Computed values

Rh₂Cu₃ [I4/mmm, #139] | SOGGA | V/N 12.2 A^3/atom
La₂Lu₄CuAg [I4mm, #107] | PET-OMat-S (machine-learned potential) | V/N 27.8 A^3/atom
MgCu4In [F-43m] | PET-OMat-S (machine-learned potential) | V/N 14.6 A^3/atom
ordered MgSe₀.₅Te₀.₅ [I4̄2d, #122] | PET-MAD-S 1.6 (machine-learned potential) | V/N 29.8 A^3/atom
SnGe₂ [Pnnm, #58] | DFT-PBEsol | V/N 23.0 A^3/atom
Ga₃N₂As [P3m1, #156], ε_biax = +1% in the (101̄0) plane | PET-MAD-S 1.6 (machine-learned potential) | V/N 14.8 A^3/atom
BiSeCl [Pmmn] | DFT (LDA) | V/N 28.0 A^3/atom
Co₂PdSn₄ [R3̄m, #166], ε_biax = +0.75% in the (0001) plane | HSE03 | V/N 18.8 A^3/atom
Ta3Mo2 [R-3m] | HISS | V/N 16.8 A^3/atom
RbLiBr2 [R-3m] | r2SCAN+SOC | V/N 29.9 A^3/atom [lab value: RbLiBr2 (Cmcm): volume 31.56 Å³/atom (diffraction)]
Te₂O₂SeS [Pm, #6] | r2SCAN+D3(BJ) | V/N 19.7 A^3/atom
HfTaW2Si2 [Fmm2] | hybrid DFT (HSE06) | V/N 15.6 A^3/atom
Ba2Al4Si3Ge [P-4m2] | PBEsol+D3 | V/N 21.3 A^3/atom
TiWB2 [Amm2] | DFT-PBEsol | V/N 10.1 A^3/atom
KHSe [R3m] | DFT-PBEsol | V/N 24.5 A^3/atom
Y2IrAuC [P4/mmm] | DFT (r2SCAN) | V/N 19.2 A^3/atom
Sr₃Bi₂Se₆ [R3̄m, #166], uniaxial [11̄00] strain of -0.5% | MACE-MPA-0+D3(BJ) (machine-learned potential) | V/N 29.3 A^3/atom
BeZnSe₂ [P4̄m2, #115] | r2SCAN+D4 | V/N 19.7 A^3/atom
TaRuIrCo [Pmmm, #47] | LAK | V/N 14.3 A^3/atom
RbClF2 [R-3m] | PET-MAD-S 1.6 (machine-learned potential) | V/N 26.0 A^3/atom
Fe6InSi [P4/mmm] | PET-OMat-S (machine-learned potential) | V/N 12.3 A^3/atom
ScNaTe2 [R3m] | mBEEF | V/N 32.4 A^3/atom
LuOH [R-3m] | MACE-MPA-0 (machine-learned potential) | V/N 11.4 A^3/atom
BaPdSiGe₂ [I4mm, #107], ε_biax = +3% in the (100) plane | hybrid DFT (HSE06) | V/N 21.6 A^3/atom